DFT results

Ca2LaTaO6 (Pc); DFT-HSE06; high-frequency dielectric constant 3.87; refractive index (RI) 1.97; optical birefringence 0.037; reflectivity below the band gap 0.106; α_el 15.9 Å³ per formula unit
monoclinic CaAg2SnF8 (P2/m); DFT-HSE06; high-frequency dielectric constant 2.37; refractive index (RI) 1.54; optical birefringence 0.030; reflectivity below the band gap 0.045; α_el 13.0 Å³ per formula unit
monoclinic MgAu(SeO3)2 (C2/m); r²SCAN and HSE06; high-frequency dielectric constant 3.72; lattice contribution to the permittivity ε_latt 3.21; refractive index (RI) 1.93; optical birefringence 0.437; reflectivity below the band gap 0.101; α_el 16.9 Å³ per formula unit
cubic Pb2MnTeO6 (Fm-3m); r²SCAN+U and HSE06 (remark: has imaginary modes); high-frequency dielectric constant 5.34; refractive index (RI) 2.31; optical birefringence 0.000; reflectivity below the band gap 0.157; α_el 18.8 Å³ per formula unit; highest LO frequency of the IR-active modes 701 cm-1
monoclinic BaAg2GeSeS3 (Cm); r²SCAN and r²SCAN+rVV10 (remark: has imaginary modes); high-frequency dielectric constant 6.35; refractive index (RI) 2.52; optical birefringence 0.252; reflectivity below the band gap 0.187; α_el 29.3 Å³ per formula unit; highest LO frequency of the IR-active modes 410 cm-1
monoclinic V(CO3)2 (P2_1/c); r²SCAN+U and HSE06; high-frequency dielectric constant 3.93; lattice contribution to the permittivity ε_latt 10.7; refractive index (RI) 1.98; optical birefringence 0.390; reflectivity below the band gap 0.109; α_el 11.6 Å³ per formula unit
tetragonal RuAsO4 (I4_1md); PBEsol+U; high-frequency dielectric constant 8.54; lattice contribution to the permittivity ε_latt 12.8; refractive index (RI) 2.92; optical birefringence 0.163; reflectivity below the band gap 0.240; α_el 10.3 Å³ per formula unit
tetragonal Ag4ZrSe4 (I-42m); DFT-HSE06; high-frequency dielectric constant 6.37; refractive index (RI) 2.52; optical birefringence 0.044; reflectivity below the band gap 0.187; α_el 35.2 Å³ per formula unit
CsMgCl3 (P63/mmc); DFT-HSE06; high-frequency dielectric constant 2.67; refractive index (RI) 1.63; optical birefringence 0.009; reflectivity below the band gap 0.058; α_el 11.7 Å³ per formula unit
monoclinic K2NHS2O6 (C2/c); DFT-HSE06; high-frequency dielectric constant 2.27; refractive index (RI) 1.51; optical birefringence 0.033; reflectivity below the band gap 0.041; α_el 11.8 Å³ per formula unit
monoclinic MgV4O8 (Pm); r²SCAN+U and HSE06; high-frequency dielectric constant 5.79; lattice contribution to the permittivity ε_latt 20.8; refractive index (RI) 2.41; optical birefringence 0.449; reflectivity below the band gap 0.170; α_el 20.2 Å³ per formula unit
orthorhombic Ba2PtO3 (Immm); DFT-r2SCAN (remark: has imaginary modes); high-frequency dielectric constant 5.31; refractive index (RI) 2.30; optical birefringence 0.211; reflectivity below the band gap 0.156; α_el 14.9 Å³ per formula unit; highest LO frequency of the IR-active modes 663 cm-1
monoclinic BiInS3 (P2_1/m); r²SCAN and r²SCAN+rVV10; high-frequency dielectric constant 8.96; lattice contribution to the permittivity ε_latt 26.1; refractive index (RI) 2.99; optical birefringence 0.533; reflectivity below the band gap 0.249; α_el 21.5 Å³ per formula unit
AlO(OH) (Cmc21); r²SCAN and r²SCAN+rVV10; high-frequency dielectric constant 2.74; lattice contribution to the permittivity ε_latt 4.41; refractive index (RI) 1.66; optical birefringence 0.027; reflectivity below the band gap 0.061; α_el 2.78 Å³ per formula unit [experiment: refractive index 1.652 (at 589 nm, middle principal value, optical mineralogy); AlO(OH) (diaspore, Pnma): size of the birefringence 0.048 (at 589 nm, gamma minus alpha)]
γ-SeO2 (Pmc2_1); r²SCAN and r²SCAN+rVV10; high-frequency dielectric constant 3.98; lattice contribution to the permittivity ε_latt 6.27; refractive index (RI) 1.99; optical birefringence 0.335; reflectivity below the band gap 0.110; α_el 4.96 Å³ per formula unit [experiment: SeO2 (P42/mbc): refractive index 1.76 (at 589 nm), size of the birefringence 0.03 (at 589 nm)]
hexagonal Ba3CaTiWO9 (P6_3mc); DFT-r2SCAN (remark: has imaginary modes); high-frequency dielectric constant 4.05; refractive index (RI) 2.01; optical birefringence 0.024; reflectivity below the band gap 0.113; α_el 27.0 Å³ per formula unit; highest LO frequency of the IR-active modes 856 cm-1
monoclinic Sr2CoMoO6 (C2/m); DFT-HSE06; high-frequency dielectric constant 4.85; refractive index (RI) 2.20; optical birefringence 0.019; reflectivity below the band gap 0.141; α_el 16.6 Å³ per formula unit
tetragonal Pd(BF4)F (P4/n); DFT-HSE06; high-frequency dielectric constant 2.46; refractive index (RI) 1.57; optical birefringence 0.269; reflectivity below the band gap 0.049; α_el 6.85 Å³ per formula unit
orthorhombic K2AgSb (Cmcm); r²SCAN and r²SCAN+rVV10; high-frequency dielectric constant 6.57; lattice contribution to the permittivity ε_latt 3.83; refractive index (RI) 2.56; optical birefringence 0.532; reflectivity below the band gap 0.192; α_el 20.7 Å³ per formula unit
monoclinic TaMo2O8 (Cm); r²SCAN+U and HSE06; high-frequency dielectric constant 4.09; lattice contribution to the permittivity ε_latt 9.07; refractive index (RI) 2.02; optical birefringence 0.213; reflectivity below the band gap 0.114; α_el 21.4 Å³ per formula unit
Tl6SBr4 (P4/mnc); DFT-HSE06; high-frequency dielectric constant 6.18; refractive index (RI) 2.49; optical birefringence 0.118; reflectivity below the band gap 0.182; α_el 52.5 Å³ per formula unit
gillespite-type BaCrSi4O10; DFT-HSE06; high-frequency dielectric constant 2.57; refractive index (RI) 1.60; optical birefringence 0.009; reflectivity below the band gap 0.054; α_el 18.9 Å³ per formula unit
tetragonal SrCu2(BO3)2 (I4/mcm); DFT-HSE06; high-frequency dielectric constant 3.03; refractive index (RI) 1.74; optical birefringence 0.245; reflectivity below the band gap 0.073; α_el 13.0 Å³ per formula unit
Ba4BiAsO (I4mm); DFT-HSE06; high-frequency dielectric constant 7.88; refractive index (RI) 2.81; optical birefringence 0.082; reflectivity below the band gap 0.225; α_el 40.8 Å³ per formula unit